r2SCAN gives Ga1 V8 in I4/mmm a theoretical band gap of 0.00 eV.
HSE06 gives CsZnPO4 in Pna21 a theoretical band gap of 6.06 eV.
HSE06 gives Sb2 Sr1 in P2_1/m a theoretical band gap of 0.00 eV.
When Bi2Ti4O11 (monoclinic, C2/c) is measured, the optical gap is 3.24 eV (powder, UV-Vis diffuse reflectance). an optimally tuned hybrid with spin-orbit coupling gives beta-bismuth tetratitanate a theoretical band gap of 3.52 eV.
As measured, PbHfO3 (perovskite, Pbam) has a band gap of 3.4 eV (optical measurement). HSE06 gives PbHfO3 (lead hafnate) in I4/m a theoretical band gap of 3.48 eV.
As measured, CdS (F-43m) has a band gap of 2.42 eV (sphalerite, 298 K). G0W0 with spin-orbit coupling gives zinc-blende cadmium sulfide in F-43m a theoretical band gap of 2.32 eV.
HSE06 predicts that Mg2InTaO6 in R3 has a theoretical band gap of 5.57 eV.
DD-RSH-CAM with spin-orbit coupling gives Ag2 Al1 In1 O4 in P-3m1 a theoretical band gap of 2.75 eV.
HSE06 gives O8 Sn1 Sr6 in Fm-3m a theoretical band gap of 3.97 eV.
HSE06 gives CuCrP2S6 (CCPS) in C2/c a theoretical band gap of 1.86 eV.
HSE06 predicts that Ho2InSe in Cmcm (remark: 4f levels left out) has a theoretical band gap of 0.00 eV.
r2SCANh predicts that As5 Ga18 O42 P1 in P1 has a theoretical band gap of 4.57 eV.